Simulation summary

rutile SnO2 [P42/mnm], +0.75% biaxial strain in the (110) plane / DFT (PBEsol) / volume: 12.4 Å³/atom [experiment: unstrained SnO2 (P42/mnm): volume = 11.92 Å³/atom (diffraction)]
In8TeSSe6 [R3m], -2% biaxial strain in the (0001) plane / HSE06@PBE / computed band gap: 1.31 eV
MoWFe$_{2}$O$_{8}$ [P2, monoclinic], biaxially strained by -1.6% in the (010) plane / PET-OMat-S (machine-learned potential) / energy relative to the unstrained cell: 3.850 meV/atom / mean in-plane stress, positive in tension: -3.266 GPa
La2Mn5C4 [Fmmm] / DFT (PBE) / volume: 11.9 Å³/atom
Al$_{8}$Cd$_{2}$PtNi [P2/m, monoclinic], biaxially strained by -0.75% in the (001) plane / DFT (PBEsol) / volume: 17.9 Å³/atom
GaIn$_{2}$P$_{3}$ [Cm, monoclinic] / DFT (PBEsol) / density: 4.615 g/cm³ / mean distance to the nearest neighbour: 2.436 Å / lattice constant a: 21.03 Å / lattice constant b: 4.046 Å / lattice constant c: 7.029 Å / β of the conventional cell: 109.3 °
Mo2S3Se, sheet, +2% biaxial strain in its plane / DFT (PBEsol) / mean distance to the nearest neighbour: 2.422 Å / height between the outermost atoms: 3.229 Å / shortest distance from Se to its first shell of neighbours: 2.526 Å / longest distance from Se to its first shell of neighbours: 2.530 Å
ZnCd$_{2}$Mg$_{3}$Se$_{6}$ [P1, triclinic], ordering with Cm symmetry, 50% of pairs unlike / DFT (PBEsol) / energy relative to the Cm order with 40% unlike pairs: -1.706 meV/atom
ZrVC2 [R-3m], -2.4% uniaxial strain along [11-20] / DFT (PBE) / computed band gap: 0.00 eV
Hg4PbSiP4 [Amm2] / DFT (PBEsol) (remark: doubtful: the cell's symmetry or starting geometry may have kept it from a lower structure) / density of states within about 0.2 eV of the Fermi level: 0.304 states/eV per atom
TaRuBa$_{2}$O$_{6}$ [P4/mmm, tetragonal] / DFT (PBEsol) / density of states within about 0.2 eV of the Fermi level: 0.311 states/eV per atom / spin polarisation near the Fermi level: -25.67 % / shear modulus (Hill average): 99.19 GPa / Young's modulus (Hill average): 252.1 GPa / elastic constant C11: 336.1 GPa / elastic constant C12: 130.5 GPa
Heusler InCo$_{2}$Fe / DFT (PBE) / mean Fermi velocity: 5.053 10⁵ m/s / largest spin moment on one atom: 2.818 μB
Bi$_{3}$AlGa$_{2}$ [I-4m2, tetragonal] / DFT (r2SCAN) (remark: doubtful) / density of states within about 0.2 eV of the Fermi level: 0.029 states/eV per atom
rock-salt CdTe, biaxially strained by -0.5% in the (001) plane / DFT (r2SCAN) (remark: doubtful) / density of states at the Fermi level: 0.401 states/eV per atom
Zr$_{2}$HgCdS$_{6}$ [R32, rhombohedral], biaxially strained by -0.8% in the (0001) plane / DFT (PBEsol) / computed band gap: 0.78 eV
Mn$_{4}$CaEuP$_{4}$ [P2/m, monoclinic], biaxially strained by +0.8% in the (001) plane / DFT (PBE) (remark: doubtful) / density of states within about 0.2 eV of the Fermi level: 0.717 states/eV per atom / spin polarisation near the Fermi level: 21.06 %
Al$_{4}$P$_{2}$AsSb [Pmm2, orthorhombic], [010] axis strained uniaxially by -1% / DFT (PBEsol) (remark: without LO-TO splitting) / highest zone-center phonon: 404 cm-1
Ta$_{5}$ZrC$_{6}$ [P-3m1, trigonal] / DFT (PBEsol) / volume: 11.2 Å³/atom
Na2MnF6 [Fm-3m] / DFT (r2SCAN) / computed band gap: 3.40 eV
FeBr$_{2}$, freestanding sheet, with the lattice vectors of CuBr$_{2}$ / DFT (PBEsol) / computed band gap: 0.00 eV
zinc-blende HfC [F-43m, cubic] / DFT (PBE) / shear modulus (Hill average): 28.16 GPa / Young's modulus (Hill average): 79.99 GPa / elastic constant C11: 179.6 GPa / elastic constant C12: 161.1 GPa / elastic constant C44: 56.72 GPa [experiment: HfC (Fm-3m): Young's modulus = 460 GPa; HfC (rock salt, Fm-3m): shear modulus = 179 GPa]
CoMnLa [Imma, orthorhombic], biaxially strained by +1.5% in the (001) plane / LDA (VWN) / density of states within about 0.2 eV of the Fermi level: 0.925 states/eV per atom / spin polarisation near the Fermi level: -10.03 % / largest spin moment on one atom: 2.700 μB
wurtzite AlAs [P6$_{3}$mc, hexagonal] / GFN1-xTB (tight binding) / volume: 21.7 Å³/atom [experiment: AlAs (F-43m): volume = 22.67 Å³/atom (diffraction)]
TiN [Fm-3m, cubic], with the lattice vectors of InN / RPBE / elastic constant C44: 106.2 GPa